First-principles data

## orthorhombic Al2InP2Sb (Imm2, orthorhombic)
HSE results
theoretical energy gap: 1.18 eV

## tetragonal FeSbO4 (I41md, tetragonal)
GGA-PBEsol results
remark: doubtful: the gap is so narrow that the bands may be crossed or inverted
theoretical energy gap: 0.03 eV

## tetragonal Al5CoRu5Nb (I-4m2, tetragonal), under 9 GPa pressure
HSE results
theoretical energy gap: 0.00 eV

## triclinic ordered Hf0.5Ti0.5Te2 (P-1, triclinic)
r²SCAN results
theoretical energy gap: 0.00 eV

## orthorhombic GaAlAu2Se4 (I222, orthorhombic), keeping the Au2AlGaS4 lattice
evGW@r2SCAN results
theoretical energy gap: 1.02 eV

## C6H6N2O2Te (P-1), -2% biaxial strain in the (001) plane
r2SCAN+D3(BJ) results
theoretical energy gap: 2.30 eV

## ZrIrCuIn (F-43m)
HSE results
theoretical energy gap: 0.00 eV

## tetragonal Rh4AlHf5 (P4/mmm, tetragonal), under 3 GPa pressure
r²SCAN results
theoretical energy gap: 0.00 eV

## Ge4Si5C3 (Pm), at 12 GPa
M05 results
theoretical energy gap: 0.55 eV

## orthorhombic SnZnP14 (Pnma, orthorhombic)
optB88-vdW results
theoretical energy gap: 1.32 eV
experiment: band gap = 1.6 eV

## delafossite CuGaO2 (R-3m), +3.38% shear strain between [1-100] and [0001]
PBEsol+D3 results
theoretical energy gap: 0.92 eV
experiment: unstrained CuGaO2 (R-3m): band gap = 2.55 eV (powder, optical absorption)

## cubic RuLa3Si (Pm-3m, cubic)
SCAN results
theoretical energy gap: 0.00 eV